LDA gives Zr3Si3N8 (R3) ((0001) in-plane biaxial strain of -1.5%) a calculated smallest direct gap of 2.436 eV.
rSCAN predicts that a two-dimensional crystal of WO2 (tungsten dioxide) has a calculated smallest direct gap of 2.174 eV.
LDA predicts that MnPS3 (manganese phosphorus trisulfide) (C2/m) (+2.25% axial strain in the [010] direction) has a calculated band gap of 1.1 eV. Experiment gives unstrained MnPS3 (C2/m) an optical gap of 2.94 eV (with localised transitions between d levels at lower energies, at 5 K).
GGA-PBEsol gives Sn4VS9Se (P3m1) ((0001) in-plane biaxial strain of +1.2%) a density of states within about 0.4 eV of the Fermi level of 0.209 states/eV per atom, a spin polarisation near the Fermi level of 75.58 % and a largest spin moment on one atom of 1.263 μB.
PET-OMAD-S+D3(BJ) (machine-learned potential) predicts that CdI2-type SiS2 (P-3m1) has an energy relative to the Ibam structure of -58.42 meV/atom.
PBE+U gives strontium iron tungsten oxide (Sr4Fe6WO16) (Fmm2) a lattice constant a of 14.17 Å, a lattice constant b of 14.22 Å and a lattice constant c of 10.10 Å.
HSE03 gives K2NaAlF6 (Fm-3m) (+2% biaxial strain in the (111) plane, other dimensions held) a calculated band gap of 8.8 eV.
RPBE+D3 predicts that a two-dimensional crystal of Bi2Se2Te (-1.6% in-plane biaxial strain) has an ionization energy of 5.8 eV.
MACE-MPA-0+D3(BJ) (machine-learned potential) gives rutile HfO2 (P42/mnm) (at 12 GPa) a volume of 12 Å³ per atom. Experiment gives HfO2 (P21/c) at ambient pressure a volume of 11.53 Å³/atom (diffraction).
LDA predicts that SbNbTe4 (P-6m2) (+2.4% axial strain in the [1-100] direction) has a volume of 27 Å³ per atom.
GGA-PBE predicts that a two-dimensional crystal of GaInSSe (+1% uniaxial strain along the shortest lattice vector) has a hole mass (harmonic mean over directions) of 0.302 m_e, an energy relative to the unstrained cell of 0.461 meV/atom and a uniaxial stress, positive in tension of 0.549 N/m.
GGA-PBEsol predicts that calcium mercury iodide (CaHgI3) (R3c) has a density of 5.418 g/cm³, a mean distance to the nearest neighbour of 3.136 Å, a lattice constant a of 7.795 Å, a lattice constant c of 21.72 Å and a mean distance from the I site to its first shell of neighbours of 3.136 Å.
PET-OMat-S (machine-learned potential) predicts that Ga5AlAs6 (P31m) has a formation energy of -0.4 eV per atom.
MACE-MPA-0 (machine-learned potential) predicts that CsCl-type cobalt monosilicide (Pm-3m) (P = 1.5 GPa) has a volume of 10 Å³ per atom.
MS2 predicts that Mn2Al2PbSi (P4mm) has a density of states within about 0.2 eV of the Fermi level of 0.329 states/eV per atom, a spin polarisation near the Fermi level of -54.29 % and a largest spin moment on one atom of 1.760 μB.
GLLB-SC gives hafnium platinum sulfide (HfPtS4) (P2/m) (+1.6% biaxial strain in (001), no Poisson relaxation) a hole mass (harmonic mean over directions) of 0.597 m_e.
PBE+D3(BJ) predicts that Ta3VS7Se (P3m1) (on the lattice of Ta3NbS7Se) has a mean distance to the nearest neighbour of 2.459 Å and a mean distance from the V site to its 6 nearest neighbours of 2.393 Å.
GGA-PBE predicts that intermetallic Ru6Rh7Co (P3m1) has a lattice constant a of 2.715 Å, a lattice constant c of 30.13 Å, a density of 11.97 g/cm³, a mean distance to the nearest neighbour of 2.644 Å, a shortest distance from Ru to its first shell of neighbours of 2.559 Å and a longest distance from Ru to its first shell of neighbours of 2.715 Å.
LDA predicts that 10H-zinc sulfide (initial structure: P63mc) (remark: doubtful: it includes the strain energy of another functional's geometry) has a formation energy of -0.9 eV per atom. In the lab, ZnS (β, F-43m) shows a formation enthalpy of -203 kJ/mol.
PBE+U predicts that barium iron mercury fluoride (Ba2FeHg2F10) (C2/m) has a formation energy of -2.8 eV per atom.
MS2 predicts that a two-dimensional crystal of BN (boron nitride) has an electron affinity of 1.0 eV.
r²SCAN predicts that TaNb5Mo6Al4 (C2) (+2.4% biaxial strain in the (001) plane) has a lattice constant a of 7.317 Å, a lattice constant b of 7.334 Å, a lattice constant c of 10.00 Å, a density of 8.223 g/cm³, a mean distance to the nearest neighbour of 2.607 Å and a shortest distance from Ta to its first shell of neighbours of 2.519 Å.
PBEsol+D3(BJ) gives lithium carbide (LiC) (F-43m) a density of states within about 0.2 eV of the Fermi level of 1.125 states/eV per atom and a mean Fermi velocity of 3.657 10⁵ m/s.
PET-OMAD-S (machine-learned potential) predicts that Ga2AlP3 (C222) (+1.5% biaxial strain in the (010) plane) has a volume of 21 Å³ per atom.